DFT results

Q: What does EAM (force field) give for orthorhombic NiFe intermetallic [Pmm2]?
A: The average volume per atom is 11.3 Å3/atom.
Experiment gives NiFe (P4/mmm) a volume of 11.49 Å³/atom (diffraction).

Q: What does PBE+U give for orthorhombic gadolinium iron carbide Gd2FeC4 [Ibam]?
A: The average volume per atom is 13.4 Å3/atom.

Q: What does DFT (PBEsol) give for tetragonal lanthanum iron aluminum oxide La3FeAl2O9 [P4/mmm] (biaxial ε_∥ = -2.4%, (001) plane)?
A: The average volume per atom is 10.5 Å3/atom.

Q: What does DFT (PBEsol) give for NaLiNb2O6 [R3] (+1.5% biaxial strain in the (11-20) plane)?
A: The average volume per atom is 12.1 Å3/atom.

Task: estimate the PET-OMat-S (machine-learned potential) result for rhombohedral potassium lanthanum oxide KLaO2 [R-3m].
Answer: average volume per atom 19.0 Å3/atom
Measurements on it find a volume of 18.49 Å³/atom (diffraction).

Task: estimate the MACE-MPA-0 (machine-learned potential) result for ScInGaAlO6 [R3] (-3% biaxial strain in the (0001) plane).
Answer: average volume per atom 10.5 Å3/atom

Task: estimate the DFT (PBE) result for cubic Ni [Im-3m].
Answer: average volume per atom 11.0 Å3/atom
As measured, Ni (Fm-3m) has a volume of 10.94 Å³/atom (293 K, diffraction).

Q: What does PET-MAD-S 1.6 (machine-learned potential) give for BiSb3Se2Te4 [Imm2] (at 1 GPa)?
A: The average volume per atom is 29.9 Å3/atom.

Q: What does rSCAN give for rocksalt InSb [Fm-3m]?
A: The average volume per atom is 28.1 Å3/atom.
Experiment gives InSb (F-43m) a volume of 33.98 Å³/atom (diffraction).

Q: What does PET-MAD-S 1.6 (machine-learned potential) give for hexagonal ordered Ta0.2Nb0.8P [P-6m2] (biaxial ε_∥ = +2%, (0001) plane)?
A: The average volume per atom is 16.3 Å3/atom.

Task: estimate the DFT (r2SCAN) result for RuCu2Al6 [I4/mmm] (at 1.5 GPa).
Answer: average volume per atom 15.9 Å3/atom

Q: What does DFT (PBEsol) give for rocksalt PbS?
A: The average volume per atom is 25.7 Å3/atom.
As measured, it has a volume of 25.91 Å³/atom (150 K, diffraction).

Task: estimate the GFN1-xTB (tight binding) result for orthorhombic Si4C3Ge [Pmm2] (under 2 GPa).
Answer: average volume per atom 14.2 Å3/atom

Q: What does DFT (PBEsol) give for monoclinic strontium vanadium silicide Sr5V5Si6 [Cm]?
A: The average volume per atom is 23.3 Å3/atom.

Q: What does DFT (PBE) give for rhombohedral Co3Cu3Sn2 intermetallic [R-3m]?
A: The average volume per atom is 13.8 Å3/atom.

Task: estimate the MACE-MPA-0 (machine-learned potential) result for orthorhombic lead titanium sulfide PbTiS3 [Amm2].
Answer: average volume per atom 23.2 Å3/atom

Q: What does DFT (PBE) give for zincblende CdSe [F-43m]?
A: The average volume per atom is 30.2 Å3/atom.
Experiment gives CdSe (P63mc) a volume of 28.05 Å³/atom (diffraction).

Task: estimate the PBE+U result for cubic barium chromium oxide BaCr7O12 [Im-3].
Answer: average volume per atom 10.8 Å3/atom

Task: estimate the DFT (PBEsol) result for rhombohedral Na2HCl [R-3m] (biaxial ε_∥ = -0.5%, (10-10) plane).
Answer: average volume per atom 18.0 Å3/atom

Task: estimate the AM05 result for trigonal molybdenum aluminum nitride MoAlN2 [P3m1].
Answer: average volume per atom 11.1 Å3/atom

Q: What does optB88-vdW give for cubic Pm [Fm-3m]?
A: The average volume per atom is 33.1 Å3/atom.

Q: What does DFT (PBEsol) give for ScBi2FeO6 [R3] (+0.75% biaxial strain in the (0001) plane) (remark: not the ground state)?
A: The average volume per atom is 13.0 Å3/atom.

Q: What does r2SCAN+D4 give for monoclinic ordered Mg0.5Zn0.5O [C2/m]?
A: The average volume per atom is 9.4 Å3/atom.

Task: estimate the DFT (PBEsol) result for monoclinic ordered AlP0.25As0.75 [Cm].
Answer: average volume per atom 22.3 Å3/atom